Simulation summary

According to hybrid DFT (HSE06), C2 In1 O6 Rb1 [R-3] (remark: without LO-TO splitting) has a highest-frequency Γ mode without LO–TO splitting of 1455 1/cm.

According to DFT (r2SCAN), Co1 Ni1 Zr2 [P21/m] (at 12 gigapascals) has a calculated energy band gap of 0.00 eV.

According to PET-OMat-S (machine-learned potential), Co1 Ga2 Ni1 [P4/mmm] has a lowest zone-center optical phonon frequency (negative if imaginary) of 132.3 1/cm.

According to hybrid DFT (HSE06), LiAgNb2O6 [R3] has a density ρ of 5.643 g cm⁻³, an average nearest-neighbour interatomic distance of 1.944 Å, a cell length a of 5.384 Å, a c lattice constant of 13.95 Å and a mean Nb–neighbor distance (6 nearest neighbors) of 2.007 Å.

At the rSCAN level, Al1 Nb1 Ni1 Ru1 [I-4m2] (remark: doubtful: it includes the strain energy of another functional's geometry) shows a ΔH_f of -0.48 eV/atom.

According to TPSS, Ag1 Al1 La1 Y1 [P4mm] has a density of states N(E) averaged over approximately E_F ± 0.2 eV of 0.741 states/eV per atom and a Fermi-surface average of v_F of 3.040 10⁵ m/s.

According to HSE03, Pb2SiC3 [P3m1] has a volume of 15.8 Å^3/atom.

According to r²SCAN+rVV10, Ge1 Sb2 Te4 [R3m] (uniaxially strained by +2% along [11-20]) has a lowest zone-center optical phonon frequency (negative if imaginary) of 34.33 1/cm.

According to DFT (PBEsol), GeO2 [I4/m] (remark: without LO-TO splitting) has a highest-frequency Γ mode without LO–TO splitting of 799 1/cm. Measurements on GeO2 (rutile-type, P42/mnm) find a highest zone-centre phonon of 873 cm⁻¹ (300 K, micro-Raman spectroscopy).

According to hybrid DFT (HSE06), In1 La2 Si1 [Amm2] has a density of states N(E) averaged over approximately E_F ± 0.2 eV of 0.803 states/eV per atom and a Fermi-surface average of v_F of 2.794 10⁵ m/s.

At the r²SCAN+SOC level, Ba2F5 [Ibam] shows a ΔH_f of -3.54 eV/atom.

According to HSE06+D3(BJ), CdI2-type ZrTe2 (uniaxially strained by +2% along [11-20]) has a lowest zone-center optical phonon frequency (negative if imaginary) of 108.8 1/cm.